First-principles data

Pd2AgAu [P2/m] was studied in HISS, where its V/N equals 16.2 A^3/atom. Ga2SnS [I-42d] was studied in r²SCAN+SOC, where its V/N equals 25.0 A^3/atom. Within PET-MAD-S 1.6 (machine-learned potential), SrLaIr2P2 [P-3m1] is found to have a V/N of 21.5 A^3/atom. Within Stillinger-Weber (force field), Cd2Zn3S2Se3 [R3m] (+2% (11-20) biaxial strain) is found to have a V/N of 24.1 A^3/atom. Within HISS, ThCr2Si2-type BaRh2As2 is found to have a V/N of 20.8 A^3/atom. Within SCAN+rVV10, Sn2TiSe4Te2 [C2/m] (under an applied pressure of 6 GPa) is found to have a V/N of 23.8 A^3/atom. Within DFT (r2SCAN), TlMgGaI2Br4 [C2] is found to have a V/N of 34.6 A^3/atom. Y2C electride [R-3m] was studied in DFT (r2SCAN), where its V/N equals 23.2 A^3/atom. Experiment gives Y2C (R-3m) a volume of 22.71 Å³/atom (diffraction).